SrInCuS2Se in Cmcm by PBEsol -> atomic volume 21 Å3/atom
Hf5Te4 in I4/m, (001) plane strained biaxially by +0.5% by PET-MAD-S 1.6 (machine-learned potential) -> energy relative to the unstrained structure 0.562 meV atom⁻¹, mean in-plane stress (negative in compression) 0.715 GPa
Cs2ThCl6 in Fm-3m by HSE06 (remark: doubtful) -> direction-averaged hole mass mh (harmonic mean) 2.801 m₀
CuGe4 in P3_121 by HSE06 -> formation energy per atom 0.3 eV atom⁻¹
CaCr2In4 in I4/mmm by r2SCAN (remark: not the ground state) -> D_calc 6.369 g/cm3, average nearest-neighbor distance 2.956 Å, unit-cell parameter a 7.319 Å, cell length c 5.872 Å, mean Cr-site bond distance (CN = 10) 3.003 Å
T′-type La-326, under 4 GPa pressure by BEEF-vdW -> atomic volume 14 Å3/atom; vs expt.: La3Ni2O6 (I4/mmm) at ambient pressure: volume = 13.83 Å³/atom (298 K, diffraction)
WMo3SSe7 in Pm by HSE06+D3(BJ) -> calculated band gap 1.4 eV
Ti3VN2 in Imma by SevenNet-l3i5 (machine-learned potential) -> atomic volume 12 Å3/atom
1T-HfTe2 in P-3m1 by r2SCAN+D3(BJ) -> B0 26 GPa
Li2MgF4 in Cmmm by HSE06 -> calculated direct gap Eg,dir 10.13 eV
WS2F2 in Cmcm by r2SCANh -> calculated band gap 2.0 eV
Au5Ge in R32 by PBEsol (remark: without LO-TO splitting) -> highest-frequency Γ mode without LO–TO splitting 148 cm-1
Ca2NiN2 in I4/mmm, shear strain of +1.2% between the [001] and [110] directions by PET-OMat-S (machine-learned potential) -> energy relative to the unstrained structure 0.226 meV atom⁻¹, shear stress 0.373 GPa
Ba5As3 in P6_3/mcm, under biaxial strain of +4.5% in the (0001) plane, other dimensions fixed by PBEsol -> density of states N(E) averaged over approximately EF ± 0.4 eV 0.528 states/eV per atom, energy relative to the unstrained structure 39.32 meV atom⁻¹, mean in-plane stress (negative in compression) 3.419 GPa
Sr2NbN3 in C2/c, under biaxial strain of +2% in the (001) plane, other dimensions fixed by r2SCAN (remark: doubtful) -> electron effective mass 1.97 m₀
Sc3TaCo4 in P4/mmm, (001) plane strained biaxially by -1% by r2SCAN -> atomic volume 15 Å3/atom
GaAl2N3 in Imm2 by MS2 (remark: doubtful) -> electron effective mass 0.26 m₀
CeNiSi in I4_1md by LDA+U -> density of states N(E) averaged over approximately EF ± 0.2 eV 1.582 states/eV per atom
K4ThSe4 in C2/m by LDA (remark: doubtful) -> direction-averaged hole mass mh (harmonic mean) 1.357 m₀
MgY3Rh3Zn2 in Amm2 by HSE06 (remark: doubtful: it includes the strain energy of another functional's geometry) -> formation energy per atom -0.8 eV atom⁻¹
BaLuLiS2Te in Cmcm by r2SCAN -> atomic volume 27 Å3/atom
In3AlP2Sb2 in Cm by PBEsol -> formation energy per atom -0.2 eV atom⁻¹
Y2Cd3Si2 in C2/m by r2SCAN+rVV10 -> density of states N(E) averaged over approximately EF ± 0.2 eV 0.426 states/eV per atom
Ta3Mo5 in Imm2 by EAM (force field) -> lowest Γ-point phonon frequency excluding acoustic modes (imaginary reported as negative) 84.02 cm-1
Pd9HfPb2 in P-3m1 by r2SCAN+rVV10 -> calculated band gap 0.0 eV
BaPdAs in P-6m2 by r2SCAN -> C33 93.59 GPa, C44 24.83 GPa, polycrystalline Poisson's ratio ν (Hill average) 0.327, speed of sound (longitudinal, polycrystalline) 3.846 km/s, aggregate shear-wave velocity VS 1.949 km/s, Debye temperature from elastic constants 218.9 K
La2ZnPtO6 in R-3 by PBEsol -> B0 170 GPa
hexagonal Laves phase YOs2 by r2SCAN -> density of states N(E) averaged over approximately EF ± 0.4 eV 0.871 states/eV per atom
BaMgZn2 in R3m by PET-OMat-S (machine-learned potential) (remark: without LO-TO splitting) -> highest-frequency Γ mode without LO–TO splitting 220 cm-1
Nb3Ag4 in I4/mmm by r2SCAN -> density of states N(E) averaged over approximately EF ± 0.2 eV 0.604 states/eV per atom
Sc2Pd3ZnSi4 in P-4m2 by r2SCAN -> lowest Γ-point phonon frequency excluding acoustic modes (imaginary reported as negative) 79.89 cm-1
CdFe3N4 in Pc by HSE06 -> calculated band gap 0.0 eV